Calculated properties

| Crystal | Space group | Method | Result | measured |
|---|---|---|---|---|
| 1T-ZrS2 | P-3m1 | hybrid DFT (HSE06) | computed least direct gap 2.59 eV | - |
| HfSnS3 | No. 62 | r2SCAN+rVV10 | computed least direct gap 1.26 eV | - |
| RbLiSiO3 | No. 9 | hybrid DFT (HSE06) | computed least direct gap 6.41 eV | - |
| AgGaTe2 | I-42d | HSE06+D3 | computed least direct gap 1.38 eV; density 6.14 g/cm³; energy above competing phases -20 meV/atom | band gap = 1.15 eV, density = 6.05 g/cm³ (chalcopyrite, X-ray) |
| Ag2InRhF8 | No. 3 | hybrid DFT (HSE06) | computed least direct gap 3.44 eV | - |
| Ba3AsN | No. 176 | r2SCAN+rVV10 | computed least direct gap 1.28 eV | - |
| TlBiO2 | No. 3 | hybrid DFT (HSE06) | computed least direct gap 1.62 eV; density 8.08 g/cm³; energy above competing phases 35 meV/atom | - |
| CsTlBi2S4 | No. 166 | hybrid DFT (HSE06) | computed least direct gap 1.22 eV; computed band gap with spin-orbit coupling 0.71 eV | - |
| Si8BAs | No. 82 | DFT (r2SCAN) | computed least direct gap 1.28 eV | - |
| YB3O6 | No. 15 | r2SCAN+rVV10 | computed least direct gap 6.46 eV | - |
| BaHgTe2 | No. 141 | hybrid DFT (HSE06) | computed least direct gap 1.99 eV | - |
| KBH4 | No. 216 | hybrid DFT (HSE06) | computed least direct gap 7.48 eV | - |
| Na2SnTeO6 | No. 148 | hybrid DFT (HSE06) | computed least direct gap 2.86 eV; density 5.61 g/cm³; energy above competing phases 72 meV/atom | - |
| TlIn3Br4 | No. 38 | hybrid DFT (HSE06) | computed least direct gap 1.90 eV | - |
| Rb2ZrSF4 | No. 71 | hybrid DFT (HSE06) | computed least direct gap 4.40 eV | - |
| LiCeON | No. 129 | hybrid DFT (HSE06) | computed least direct gap 2.84 eV | - |
| BiI3 | No. 12 | hybrid DFT (HSE06) | computed least direct gap 2.59 eV | BiI3 (R-3): smallest direct gap = 1.96 eV (single crystal, spectroscopic ellipsometry) |
| BaZn2Cl6 | No. 3 | hybrid DFT (HSE06) | computed least direct gap 5.86 eV | - |
| Li2SiN2 | P42/nmc | r2SCAN+rVV10 | computed least direct gap 3.71 eV | - |
| CsSn(CO3)F | No. 187 | DFT (r2SCAN) | computed least direct gap 3.24 eV | - |
| PbI2 | No. 141 | hybrid DFT (HSE06) | computed least direct gap 2.42 eV | PbI2 (P-3m1): band gap = 2.6 eV (300 K) |
| SrLa4Ti4O15 | No. 165 | DFT (r2SCAN) | computed least direct gap 3.18 eV | band gap = 3.82 eV (powder, diffuse reflectance onset) |
| Rh2Ge3Te3 | No. 148 | hybrid DFT (HSE06) | computed least direct gap 0.84 eV | - |
| YBiCu2S4 | No. 10 | hybrid DFT (HSE06) | computed least direct gap 1.47 eV | - |